Simulation summary

Formula	Symmetry	System	Theory	Remark	Result	measured
W	Pm-3n	-2.4% biaxial strain in the (110) plane	DFT (PBEsol)	-	atomic volume 16 Å³ per atom	unstrained W (Pm-3n): volume = 16.42 Å³/atom (diffraction)
NiPd5In2Sn4 intermetallic	Immm	-	DFT (PBEsol)	-	bulk modulus B 120 GPa	-
Zr3IrCuNiAl3	P-6	-	WC	-	atomic volume 16 Å³ per atom	-
RbInSnBr6 (rubidium indium tin bromide)	P312	-	r²SCAN+SOC	-	ΔEf -1.3 eV/atom	-
MgVO2	C2/m	-	r2SCAN meta-GGA	-	largest single-site spin moment (m_max) 2.278 Bohr magnetons	-
Mg2Cd2SeTe3	Amm2	-	DFT (PBEsol)	-	atomic volume 32 Å³ per atom	-
Sr4ZnO5 (strontium zinc oxide)	I4/mmm	-	HSE06 hybrid DFT	-	calculated minimum direct energy gap 3.878 eV	-
GaAl2N3 (gallium aluminum nitride)	Immm	+0.75% biaxial strain in the (010) plane	HSEsol	-	calculated minimum direct energy gap 4.037 eV	GaAl2N3 (alloy, P63mc): band gap = 4.87 eV (film, optical transmittance and reflectance)
ZnCu3O4 (zinc copper oxide)	Pm-3m	-	r²SCAN+D3(BJ)	-	mass per unit volume 7.224 g/cm³; average nearest-neighbor distance 2.095 Å; lattice parameter a 4.190 Å; mean bond length at the Zn site for 6-fold coordination 2.095 Å; mean bond length at the Cu site for 6-fold coordination 2.095 Å	-
HfMnRuRh intermetallic	F-43m	-	OFR2	-	calculated energy band gap 0.0 eV	-
At2Cd	P42/nmc	-	rVV10	-	mh* (harmonic average over directions) 0.319 m_0; Hill-averaged shear modulus GH 5.81 GPa; VRH-averaged elastic modulus E 15.64 GPa; elastic stiffness coefficient c11 30.93 GPa; elastic stiffness coefficient c12 7.40 GPa	-
GaS	R-3m	+0.75% shear strain between [11-20] and [0001]	r²SCAN+D3(BJ)	-	calculated minimum direct energy gap 2.103 eV	GaS (3-layer polytype, R-3m): band gap = 2.55 eV (film, room-temperature photoluminescence)
SiSn	P-6m2	+1% biaxial strain in the (0001) plane	r2SCAN meta-GGA	-	minimum optical phonon frequency ω_min at the Γ point (imaginary modes negative) 50.51 1/cm; Tr(κL)/3 at 300 K 54.73 W/m·K; κL (⊥ c, 300 K) 59.05 W/m·K; lattice thermal conductivity κL along c at 300 K 46.08 W/m·K; average lattice thermal conductivity of the isotopically pure crystal at 300 K 64.61 W/m·K	-
GePb3S4	R-3m	-	BEEF-vdW	-	calculated energy band gap 0.6 eV	-
IrCu2Al4 intermetallic	Cmmm	-	r2SCAN meta-GGA	-	lattice parameter a 6.083 Å; cell parameter along the b axis 8.093 Å; lattice constant c 4.073 Å; mass per unit volume 7.075 g/cm³; average nearest-neighbor distance 2.528 Å	-
chalcopyrite AlGaN2	-	+1.6% biaxial strain in the (100) plane	PBEsol on HSE06 bands + spin-orbit coupling	-	directionally averaged electron mobility at 300 K 1030 cm² V⁻¹ s⁻¹; μn (∥ strain plane, avg., 300 K) 1021 cm² V⁻¹ s⁻¹; electron mobility μe normal to the strain plane at 300 K 1048 cm² V⁻¹ s⁻¹	Al0.5Ga0.5N (alloy, P63mc): electron mobility = 33.6 cm²/(V s) (film, doped, 1.4e+18 carriers per cm³, 295 K, Hall mobility, van der Pauw Hall effect)
Nb2Si (niobium silicide)	P63/mmc	on the lattice of Hf2Si	HSE06 hybrid DFT	-	calculated energy band gap 0.0 eV	-
Ba2CaWO6	C2/m	-1% uniaxial strain along [001]	DFT-LDA	-	E(ε) − E(0) 0.836 meV/atom; uniaxial normal stress (compression negative) -1.742 GPa	-
ILaO4Sb2	P4/mmm	-	HLE17	-	electron band mass 0.26 m_0	-
Al3NbTa2Ti3W3	Imm2	-	HSE06 hybrid DFT	-	atomic volume 16 Å³ per atom	-
AuNi2Si (gold nickel silicide)	I4/mcm	-	SCAN	-	density of electronic states g(E) within roughly 0.4 eV on either side of the Fermi level 0.507 states/eV per atom	-
CsLiS (cesium lithium sulfide)	R-3m	-	PET-OMAD-S (machine-learned potential)	-	minimum optical phonon frequency ω_min at the Γ point (imaginary modes negative) 36.70 1/cm	-
FK2O2Rh	P-3m1	-	r2SCAN meta-GGA	-	ΔEf -1.8 eV/atom	-
C2N2NbV3	Pmm2	-	DFT (PBEsol)	-	density of electronic states g(E) within roughly 0.2 eV on either side of the Fermi level 0.663 states/eV per atom; spin polarization ratio near the Fermi energy 1.77 %; Hill-averaged shear modulus GH 186.1 GPa; VRH-averaged elastic modulus E 467.1 GPa; largest single-site spin moment (m_max) 0.071 Bohr magnetons; polycrystalline Poisson's ratio ν (Hill average) 0.255	-
CoI3 (cobalt iodide)	R-3	-	rVV10	-	calculated minimum direct energy gap 0.708 eV	-
NiIn2 intermetallic	Fm-3m	on the lattice of PdIn2	LDA (VWN)	-	density of electronic states g(E) within roughly 0.2 eV on either side of the Fermi level 0.506 states/eV per atom; average Fermi velocity 8.660 10⁵ m/s; largest single-site spin moment (m_max) 0.000 Bohr magnetons	-
IrGaS (iridium gallium sulfide)	Pmn21	-	AM05	-	ΔEf -0.4 eV/atom	-
RbCs2P (rubidium cesium phosphide)	Fm-3m	-	DFT (PBEsol)	doubtful	static dielectric constant 27	-
I5PRb2	I4mm	-	r2SCAN meta-GGA	without LO-TO splitting	highest Γ-point phonon frequency 331 1/cm	-
Ca2CuO3	Immm	+0.5% uniaxial strain along [001]	PET-MAD-S 1.6 (machine-learned potential)	without LO-TO splitting	highest Γ-point phonon frequency 661 1/cm	unstrained Ca2CuO3 (Immm): highest zone-centre phonon = 670 cm⁻¹ (powder, FTIR transmission)
BrCl3CsI2RbSn	C2	-	HSE06 hybrid DFT	-	mass per unit volume 3.716 g/cm³; average nearest-neighbor distance 2.808 Å; lattice parameter a 10.90 Å; cell parameter along the b axis 11.61 Å; lattice constant c 7.716 Å; conventional unit cell angle β 134.7 deg	-
LaGa3 intermetallic	Pmmn	-	SOGGA	-	ΔEf -0.6 eV/atom	-